First-principles data

r2SCAN gives ruthenium a cell volume per atom of 13.6 Å³/atom. In experiments on Ru (P63/mmc), the volume is 13.57 Å³/atom (diffraction).
phonons alone in r2SCAN, at 300 K predicts that PdAu (I41/amd) has an electron mean free path λ at 300 K (r2SCAN) of 55.9 nm.
HSE06 gives strontium aluminate (P21, #4) a κL along the highest-κL direction (HSE06, 300 K) of 2.76 W m⁻¹ K⁻¹.
G0W0@r2SCAN, with spin-orbit coupling where it matters, at 300 K predicts that AlZn2AgS4 (I-42m, #121) (start: r²SCAN, carriers: electrons) has a m*_DOS (electrons, G0W0) of 0.21 m_0.
HSE06 with spin-orbit coupling where it matters, averaged at 300 K, over all directions gives VCu3Se2S2 (Cmm2, #35) a HSE06 mean hole effective mass mh* of 0.73 m_0.
r2SCAN, from the Fermi surface gives SnZrY (I4/mmm, #139) an average plasma frequency ωp of 2.81 eV.
Boltzmann equation in r2SCAN gives SnRu (P213, #198) a relative coherence contribution to the lattice thermal conductivity at 300 K (BTE, r2SCAN) of 2.58 %, a highest-to-lowest directional ratio of lattice thermal conductivity κl at 300 K obtained by solving the BTE with r2SCAN force constants of 1.00, a r2SCAN BTE phonon thermal conductivity κph in the direction of poorest heat conduction at 300 K of 5.02 W m⁻¹ K⁻¹, a ⟨Γ/ω⟩ (phonon BTE, r2SCAN, 300 K) of 1.00 % and a r2SCAN direction-averaged lattice thermal conductivity κL at 300 K of 5.02 W m⁻¹ K⁻¹.
r2SCAN gives the (021) surface of Cu6Sn5 (C2/c) a surface energy γ of 0.90 J m⁻².
PBEsol gives the (102) surface of SrAg2Bi2 (P4/nmm) a workfunction of 3.76 eV.
r2SCAN+D4 gives molybdenum sulfide selenide (P-3m1, #164) a ΔEf of -0.86 eV atom⁻¹.
Boltzmann equation in PET-MAD, on a structure that the potential relaxed and DFT didn't predicts that SnBaS3 (Pnma, #62) (temperature: 300) has an orientationally averaged κph at T = 300 K from the BTE with MLIP force constants of 2.59 W m⁻¹ K⁻¹, a largest principal value of the lattice thermal conductivity tensor at 300 K (machine learning interatomic potential, phonon BTE) of 3.54 W m⁻¹ K⁻¹, a phonon thermal conductivity κph in the direction where it is lowest, from the Boltzmann equation with an ML potential at 300 K of 2.03 W m⁻¹ K⁻¹, a κph anisotropy ratio (max/min, 300 K, MLFF + BTE) of 1.75, an average isotopically pure lattice thermal conductivity at 300 K (BTE, machine-learning potential) of 2.61 W m⁻¹ K⁻¹ and an average phonon linewidth-to-frequency ratio at 300 K from the Boltzmann transport equation with a machine-learned interatomic potential of 2.28 %.
r2SCAN+rVV10, for the best-conducting or the mean polarisation gives Bi2SnBa2 (Immm, #71) (remark: above a zero of ε1 at 0.60 eV that is too damped to count) an Epl of the lowest plasmon mode (best-conducting or average polarization) of 10.03 eV.